Simulation summary

SevenNet-l3i5 (machine-learned potential) gives PrSeF in P4/nmm, #129 (remark: without LO-TO splitting) a top optical phonon of 282 cm⁻¹.
PBEsol+D3(BJ) gives Li$_{2}$CdSnS$_{4}$ in I$\bar{4}$2m, #121 a volume of 21.5 Å³ per atom. When Li2CdSnS4 (Pmn21) is measured, the volume is 22.48 Å³/atom (296 K, diffraction).
r2SCAN gives MgBeGe$_{2}$As$_{4}$ in I$\bar{4}$, #82 an elastic constant C33 of 106.8 GPa, an elastic constant C44 of 50.84 GPa, a highest zone-centre vibration of the computed cell of 474.9 cm⁻¹, a Poisson's ratio (Hill average) of 0.254, a longitudinal speed of sound in a polycrystal of 5.168 km/s and a transverse speed of sound in a polycrystal of 2.970 km/s.
PET-MAD-S 1.6+D3(BJ) (machine-learned potential) gives NaHgPS$_{4}$ in I$\bar{4}$, #82 a lowest optical phonon at the zone centre (negative if imaginary) of 14.19 cm⁻¹.
MACE-MPA-0 (machine-learned potential) gives Ag$_{2}$GeMoN$_{4}$ in I$\bar{4}$, #82 an energy of formation of 0.21 eV per atom.
LDA (VWN) predicts that ScNb$_{2}$Si in P4/mmm, #123 (on the lattice of ScNb2Al) (remark: doubtful) has a mean Fermi velocity of 2.828 10⁵ m/s.
DD-PBE0+SOC predicts that yavapaiite-type BaHfP$_{2}$O$_{8}$ (+0.75% uniaxial strain along [001]) has a calculated band gap of 8.66 eV.
HSE06 predicts that hexagonal close-packed Pt has a mean Fermi velocity of 5.681 10⁵ m/s.
r2SCAN predicts that Al$_{2}$TaC$_{3}$ in P$\bar{3}$m1, #164 (remark: without LO-TO splitting) has a top optical phonon of 683 cm⁻¹.
HSE06 gives Li$_{6}$NI$_{3}$ in P$\bar{3}$m1, #164 a calculated smallest direct gap of 3.146 eV.
HSE06 predicts that Ni5PdCu2 in I4/mmm has a density of states within about 0.2 eV of the Fermi level of 0.401 states/eV per atom, a spin polarisation near the Fermi level of -42.22 % and a largest spin moment on one atom of 1.111 μB.
LDA gives SrSn$_{4}$SeS$_{4}$ in Imm2, #44 (remark: doubtful: it includes the strain energy of another functional's geometry) an energy of mixing from SrSn4Se5 and SrSn4S5 in the Immm structure of -2.551 meV/atom.
MACE-MPA-0 (machine-learned potential) predicts that epsilon-Ti$_{2}$N (-3% biaxial strain in the (110) plane) (remark: without LO-TO splitting) has a top optical phonon of 644 cm⁻¹.
r2SCAN predicts that LaScIn$_{2}$O$_{6}$ in R$\bar{3}$, #148 (on the lattice of LaAlIn2O6) has a lowest optical phonon at the zone centre (negative if imaginary) of 109.7 cm⁻¹, a mean electronic relative permittivity of 3.866, a long-wavelength refractive index (mean over directions) of 1.966 and a birefringence (extraordinary less ordinary index) of -0.046.
PBEsol gives Ta$_{6}$Cd$_{3}$Ag in Amm2, #38 a volume of 18.3 Å³ per atom.
r2SCAN gives MgGa$_{2}$SiN$_{4}$ in I$\bar{4}$2m, #121 (at 9 GPa) a static permittivity of 8.5.
rSCAN gives LaPtAs in P$\bar{6}$m2, #187 a calculated band gap of 0.00 eV.
LAK predicts that AgPSe in Pnma, #62 has a density of states within about 0.4 eV of the Fermi level of 0.095 states/eV per atom.
rev-vdW-DF2 predicts that YScAlN$_{3}$ in P3m1, #156 has an energy of formation of -1.68 eV per atom.
LDA predicts that CaCuAsN in P4/nmm, #129 has an energy of formation of -0.67 eV per atom.
r2SCAN+SOC gives NaGeSb in P6$_{3}$mc, #186 (+2% biaxial strain in the (0001) plane) an energy relative to the unstrained cell of 5.455 meV/atom and a mean in-plane stress, positive in tension of 1.469 GPa.
r2SCAN predicts that SrCa5O6 in C2/m (-1.5% biaxial strain in the (001) plane) has an energy relative to the unstrained cell of 4.885 meV/atom and a mean in-plane stress, positive in tension of -3.709 GPa.
PET-OMat-S (machine-learned potential) predicts that AgAlGeSe$_{4}$ in I$\bar{4}$, #82 has a lowest optical phonon at the zone centre (negative if imaginary) of 45.13 cm⁻¹, a mean lattice thermal conductivity at 300 K of 1.889 W/(m K), a lattice thermal conductivity across the c axis at 300 K of 1.836 W/(m K), a lattice thermal conductivity along the c axis at 300 K of 1.996 W/(m K) and a mean lattice thermal conductivity at 300 K with a single isotope of each element of 1.903 W/(m K).
EAM (force field) gives Ti$_{4}$TaCo$_{3}$ in P4/mmm, #123 (+1.6% uniaxial strain along [110]) (remark: doubtful) a volume of 15.2 Å³ per atom.
MACE-MPA-0 (machine-learned potential) predicts that Nb3Au2 in I4/mmm (-2.4% biaxial strain in the (001) plane) has a volume of 17.7 Å³ per atom. Measurements on unstrained Nb3Au2 (I4/mmm) find a volume of 17.34 Å³/atom (diffraction).
HSE06+D3(BJ) gives Ga3TeSe2 in Cm (+0.5% biaxial strain in the (001) plane) a calculated smallest direct gap of 1.458 eV, an energy relative to the unstrained cell of 0.314 meV/atom and a mean in-plane stress, positive in tension of 0.369 GPa.
r2SCAN gives ZrNiCu$_{4}$ in F$\bar{4}$3m, #216 an energy of formation of -0.16 eV per atom.
PET-MAD-S 1.6 (machine-learned potential) predicts that AlGaPSb in Pmc2$_{1}$, #26 has an energy of formation of -0.37 eV per atom.
PBEsol predicts that Cu2HgZrSe2Te2 in Fmm2 (+1% biaxial strain in the (100) plane) has a lowest optical phonon at the zone centre (negative if imaginary) of 22.39 cm⁻¹.
HSE06 gives alpha-Ti in P6$_{3}$/mmc, #194 (+1.5% biaxial strain in the (10-10) plane, other dimensions held) a density of states within about 0.2 eV of the Fermi level of 0.569 states/eV per atom and a mean Fermi velocity of 4.176 10⁵ m/s.
vdW-DF predicts that Mg2Y2HgAu3 in I4mm has an energy of formation of -0.72 eV per atom.
PBEsol+U gives ZnCN$_{2}$ in R$\bar{3}$m, #166 (-0.8% biaxial strain in the (11-20) plane) a volume of 10.0 Å³ per atom. As measured, unstrained ZnCN2 (I-42d) has a volume of 13.16 Å³/atom (293 K, diffraction).